r²SCAN predicts that Ag3AuZn [C2/m] has a cell volume per atom of 16.7 A^3/atom.

r²SCAN predicts that La2MnCu3Ge4 [P-4m2] has a cell volume per atom of 18.6 A^3/atom.

r²SCAN predicts that Pt3Cu2Zn [P-3m1] has a cell volume per atom of 13.6 A^3/atom.

r2SCAN+U predicts that K3PbMn2F9 [P-3m1] has a cell volume per atom of 16.9 A^3/atom.

r²SCAN predicts that La6Ni2Ga [Immm] has a cell volume per atom of 28.7 A^3/atom.

r²SCAN gives Sr3CuAu3 [C2/m] a cell volume per atom of 27.1 A^3/atom.

r²SCAN gives Y3Rh2IrZn3 [P-62m] a cell volume per atom of 18.8 A^3/atom.

r²SCAN gives Li2ZnPdF8 [Cmmm] a cell volume per atom of 11.1 A^3/atom.

r²SCAN gives Au3In2Bi [Cmcm] a cell volume per atom of 23.5 A^3/atom.

r²SCAN gives Y2ScCuAl3Ge2 [Amm2] a cell volume per atom of 18.8 A^3/atom.

r²SCAN gives MgPd6Sb2 [P-62m] a cell volume per atom of 16.6 A^3/atom.

r2SCAN+U gives Mn7Ti(PO4)12 [P1] a cell volume per atom of 11.5 A^3/atom.

r²SCAN gives WFePt4 [P4/mmm] a cell volume per atom of 14.8 A^3/atom.

r2SCAN+rVV10 predicts that Cs2AmCl6 [I4/mmm] has a cell volume per atom of 31.7 A^3/atom.

r²SCAN gives tetragonal cesium azide a cell volume per atom of 21.8 A^3/atom.

r²SCAN gives Pd5Cu2Ag [I4/mmm] a cell volume per atom of 14.4 A^3/atom.

r2SCAN+rVV10 gives PbAmI4 [C2/m] a cell volume per atom of 42.5 A^3/atom.

r²SCAN predicts that Ti5Nb2Co2Zn [P4/mbm] has a cell volume per atom of 15.8 A^3/atom.

r²SCAN gives Sr3Al2O5Cl2 [P2_12_12_1] a cell volume per atom of 17.4 A^3/atom. In experiments on it, the volume is 17.43 Å³/atom (diffraction).

r²SCAN predicts that LaPt5 [P6/mmm] has a cell volume per atom of 18.7 A^3/atom. Measurements on LaPt5 (P6/mmm) find a volume of 18.42 Å³/atom (diffraction).

r²SCAN gives Sc6C2Sb3 [I4/mmm] a cell volume per atom of 20.9 A^3/atom.

r2SCAN+rVV10 predicts that (AsCl4)(AsF6) [P4/n] has a cell volume per atom of 18.6 A^3/atom.

r2SCAN+rVV10 predicts that ErYO2Br2 [P4mm] has a cell volume per atom of 19.9 A^3/atom.

r2SCAN+rVV10 gives C14H10BrF3O4 [P-1] a cell volume per atom of 10.3 A^3/atom.